Calculated properties

DFT-PBEsol gives yttrium orthoaluminate in R-3c (uniaxial [0001] strain of +1.5%, laterally clamped) (remark: without LO-TO splitting) a highest zone-center phonon frequency of 748 cm-1.
DFT-PBE predicts that Cd2HgSTe2 in P3m1 (remark: without LO-TO splitting) has a highest zone-center phonon frequency of 231 cm-1.
Tersoff (force field) predicts that GeSi7 in Amm2 (P = 3 GPa) (remark: without LO-TO splitting) has a highest zone-center phonon frequency of 549 cm-1.
SevenNet-l3i5 (machine-learned potential) predicts that AuScSSe in R3m (remark: doubtful: it relaxed to a cell whose proportions differ from the given one's by over 8%; without LO-TO splitting) has a highest zone-center phonon frequency of 250 cm-1.
GFN1-xTB (tight binding) gives Ge3C in P21/m (remark: without LO-TO splitting) a highest zone-center phonon frequency of 566 cm-1.
DFT-PBEsol predicts that Sc5AlN6 in P4/mmm (remark: without LO-TO splitting) has a highest zone-center phonon frequency of 749 cm-1.
DFT-PBEsol predicts that thallium telluride (Tl2Te5) in I4/m (remark: without LO-TO splitting) has a highest zone-center phonon frequency of 151 cm-1.
MACE-MPA-0 (machine-learned potential) gives TaWRu2 in Pmmm (remark: without LO-TO splitting) a highest zone-center phonon frequency of 182 cm-1.
PET-OMAD-S (machine-learned potential) predicts that Mg7SeTe6 in R-3m (remark: without LO-TO splitting) has a highest zone-center phonon frequency of 274 cm-1.
DFT-PBE predicts that zirconium titanate in I-4m2 (under biaxial strain of +2% in the (001) plane) (remark: without LO-TO splitting) has a highest zone-center phonon frequency of 592 cm-1. When unstrained ZrTiO4 (zirconium titanate, Zr/Ti disordered, Pbcn) is measured, the highest zone-centre phonon is 790 cm⁻¹ (powder, Raman spectroscopy).
DFT-r2SCAN gives an atomically thin sheet of nickel(II) chloride (remark: without LO-TO splitting) a highest zone-center phonon frequency of 289 cm-1.
DFT-PBEsol predicts that half-Heusler MnPtSb (remark: without LO-TO splitting) has a highest zone-center phonon frequency of 183 cm-1.